Computed values

| Crystal | Space group | System | experiment | Functional | Result |
|---|---|---|---|---|---|
| Ca2NiH5 | Pmn21 | - | - | r²SCAN | enthalpy of formation -0.54 eV atom⁻¹ |
| TiNbIn2 | P4/mmm | - | - | r²SCAN | calculated VBM–CBM gap 0.00 eV |
| dimanganese boride | I4/mcm | nonmagnetic calculation | Mn2B (I4/mcm): volume = 9.29 Å³/atom (diffraction) | PBE | V/N 8.8 A^3/atom |
| Th2NF5 | I41/amd | - | - | HSE06 | calculated VBM–CBM gap 5.01 eV |